{"formula": "ordered Ta₀.₅Nb₀.₅As₀.₅P₀.₅(010) slab", "sg": "No. 44", "case": "6.8 Å film", "xc": "DFT-PBEsol", "surface energy [J/m^2]": 2.7}
{"formula": "W₂NbCN₂(100) slab", "sg": "No. 5", "case": "12.1 Å film", "xc": "DFT (r2SCAN)", "work function [eV]": 3.6}
{"formula": "ordered Si₀.₅Ge₀.₅O₂", "sg": "No. 186", "xc": "DFT-PBE", "formation enthalpy [eV per atom]": -2.0}
{"formula": "Y₄O₄TeSe", "sg": "No. 65", "xc": "MACE-MPA-0 (machine-learned potential)", "Debye temperature from elastic constants [K]": 258.4}
{"formula": "fcc Mg(311) slab", "case": "5.4 Å film", "xc": "WC", "remark": "doubtful", "electronic density of states near the Fermi level (within about 0.2 eV) [states/eV per atom]": 0.699}
{"formula": "NiPdSi₂(001) slab", "sg": "No. 11", "case": "17.5 Å film", "xc": "rev-vdW-DF2", "remark": "doubtful: the k-mesh, or the interpolation on it, may be too coarse", "electronic density of states near the Fermi level (within about 0.2 eV) [states/eV per atom]": 0.368}
{"formula": "ordered In₀.₅Ga₀.₅Bi(001) slab", "sg": "No. 137", "case": "9.9 Å film", "xc": "rSCAN", "remark": "doubtful", "electronic density of states near the Fermi level (within about 0.2 eV) [states/eV per atom]": 0.323}
{"formula": "fluorite-type CoSi₂(111) slab", "case": "18.6 Å film", "xc": "vdW-DF", "remark": "doubtful: it includes the strain energy of another functional's geometry", "surface energy [J/m^2]": 1.3}
{"formula": "Mg2SSe", "sg": "P-4m2", "xc": "PBEsol0", "computed Eg [eV]": 4.4}
{"formula": "Mo3Al2C", "sg": "P4132", "case": "N substituting for C, 1 in 4", "xc": "DFT-PBEsol", "electronic density of states near the Fermi level (within about 0.4 eV) [states/eV per atom]": 0.687}
{"formula": "ordered LiTa₀.₅Nb₀.₅O₃", "sg": "No. 146", "xc": "PET-OMAD-S (machine-learned potential)", "volume per atom [A^3/atom]": 11}
{"formula": "NiPd₂Co", "sg": "No. 160", "xc": "DFT-PBEsol", "net magnetization [μ_B/atom]": 0.8}
{"formula": "CdAg₂(001) slab", "sg": "No. 71", "case": "18.0 Å film", "xc": "DFT-PBE", "mean nearest-neighbor separation [Å]": 2.924, "film thickness (nucleus to nucleus) [Å]": 16.23, "minimum interatomic distance [Å]": 2.885}
{"formula": "AsSbCl₃I₃", "sg": "No. 143", "case": "2D form, 2 layers", "xc": "r2SCAN+D3(BJ)", "energy of cleavage [J/m^2]": 0.1}
{"formula": "ordered Cd₀.₇₅Zn₀.₂₅Te₀.₅Se₀.₅", "sg": "No. 38", "xc": "DFT (r2SCAN)", "D_calc [g/cm³]": 5.587, "mean nearest-neighbor separation [Å]": 2.630, "lattice constant a [Å]": 4.395, "cell parameter along the b axis [Å]": 8.864, "c-axis lattice parameter [Å]": 12.45, "average bond length from Te to its 4 closest atoms [Å]": 2.765}
{"formula": "WNbGeSi₃(010) slab", "sg": "No. 38", "case": "9.2 Å film", "xc": "DFT-PBEsol", "work function [eV]": 4.3}
{"formula": "W₂TaC₃(112̄0) slab", "sg": "No. 187", "case": "4.4 Å film", "xc": "DFT (r2SCAN)", "work function [eV]": 4.4}
{"formula": "Mo", "sg": "Im-3m", "case": "(110) surface, 4.4 Å film", "measured": "work function 4.95 eV ((110) face)", "xc": "DFT-PBE", "work function [eV]": 4.4}
{"formula": "Sr₂N(112̄0) slab", "sg": "No. 166", "case": "7.6 Å film", "xc": "DFT-PBEsol", "electron affinity (EA) [eV]": 2.1}
{"formula": "Ba4Zr2HfPbO12", "sg": "I4/mmm", "xc": "DFT-PBE", "remark": "doubtful", "electron effective mass m* [m_0]": 0.48}
{"formula": "Ti₃ZrHf₂H₆", "sg": "No. 6", "xc": "DFT-PBEsol", "remark": "doubtful: it includes the strain energy of another functional's geometry", "energy relative to the composition-weighted average of ZrTiH₂ and HfTiH₂ in their Pm forms [meV atom⁻¹]": 1.786}
{"formula": "NbTaHfC₃", "sg": "No. 156", "case": "neutral Ta monovacancy, 24-atom cell, from the pure elements", "xc": "rev-vdW-DF2", "remark": "doubtful: it includes the strain energy of another functional's geometry", "defect formation enthalpy ΔHf [eV]": 6.0}
{"formula": "AlGaInAs₃", "sg": "No. 44", "xc": "PET-OMAD-S (machine-learned potential)", "remark": "without LO-TO splitting", "ω_max(Γ) [cm^-1]": 352}
{"formula": "RhIrBa₂Sr₂O₈", "sg": "No. 38", "xc": "DFT-PBE", "net magnetization [μ_B/atom]": 0.1}